WC gives zinc-blende cadmium(II) selenide ((111)-plane biaxial strain: +1.5%) a volume of 29 Å³ per atom. Measurements on unstrained CdSe (P63mc) find a volume of 28.05 Å³/atom (diffraction).
PET-OMat-S (machine-learned potential) predicts that MgAg2GeS4 in P-42m has a volume of 23 Å³ per atom.
MS-B86bl predicts that BaCaLi2Zn2 intermetallic in #164 has a volume of 29 Å³ per atom.
WC predicts that Y3IrZn2 intermetallic in #123 has a volume of 21 Å³ per atom.
DFT-HSE06 predicts that LaYSbTe in #160 has a volume of 32 Å³ per atom.
DFT-PBEsol predicts that Ag2HgSnS2Se2 in #42 ((001)-plane biaxial strain: +1.2%) has a volume of 26 Å³ per atom.
DFT-HSE06 predicts that 4H-Ge in P63/mmc (-2.4% uniaxial strain along [11-20]) has a volume of 23 Å³ per atom. Experimentally, unstrained Ge (Fd-3m) has a volume of 22.64 Å³/atom (298 K, diffraction).
PET-MAD-S 1.6 (machine-learned potential) predicts that Zn2Al intermetallic in #65 has a volume of 15 Å³ per atom.